| Crystal | Symmetry | System | Functional | Result | lab value |
|---|---|---|---|---|---|
| face-centered cubic Ni | - | - | DFT-PBEsol | mean atomic volume 10.4 Å^3/atom | volume = 10.94 Å³/atom (293 K, diffraction) |
| Hf3Co4Si4 | Immm | no spin | DFT-r2SCAN | shear modulus 120 GPa; Young modulus 299 GPa | - |